First-principles data

Compound, Space group, Case, expt., Method, Volume [Å³ per atom]
S1 Sb2 Se2, R3̄m, -, -, r2SCAN+rVV10, 26
N2 Si1 Sr1, P2₁/c, -, volume 13.81 Å³/atom (diffraction), r2SCAN, 14
F2 Ra1, Fm3̄m, -, volume 21.52 Å³/atom (diffraction), r2SCAN+U, 22
K-phase YSiO₂N, C2/c, -, "volume 12.93 Å³/atom (296 K, diffraction)", r2SCAN, 13
O4 Si1 Zn2, R3̄, no spin, O4 Si1 Zn2 (R-3): volume 12.46 Å³/atom (diffraction), r2SCAN, 12
Fe2 Ni1, Cmcm, -, -, r2SCAN, 12
Ge3 Hf5, P6₃/mcm, -, -, r2SCAN, 19
La1 Nd3 O6, R3̄, -, -, HSE06, 17
F8 Li2 Ni3, P4₃32, -, -, r2SCAN+U, 11
cubic Laves phase LaRu₂, -, -, volume 19.10 Å³/atom (diffraction), r2SCAN, 19
SrNiAl4Si2, P4/mmm, -, -, r2SCAN, 18
Ag1 I3 V1, Pnma, -, -, r2SCAN, 34